{"compound": "zinc blende InP", "method": "PET-MAD-S 1.6+D3(BJ) (machine-learned potential)", "mean atomic volume [Å³/atom]": 25, "measured": "volume = 25.41 Å³/atom (diffraction)"}
{"compound": "NaCl-type LuS", "method": "GGA-PBEsol", "mean atomic volume [Å³/atom]": 19, "measured": "volume = 18.82 Å³/atom (diffraction)"}
{"compound": "AlBaGeH", "space_group": "P3m1, #156", "system": "uniaxial [0001] strain of -0.75%", "method": "DFT-LDA", "mean atomic volume [Å³/atom]": 20, "measured": "unstrained AlBaGeH (P3m1): volume = 21.32 Å³/atom (300 K, diffraction)"}
{"compound": "Bi₂O₆RuTi", "space_group": "R-3, #148", "method": "GGA-PBEsol", "mean atomic volume [Å³/atom]": 12}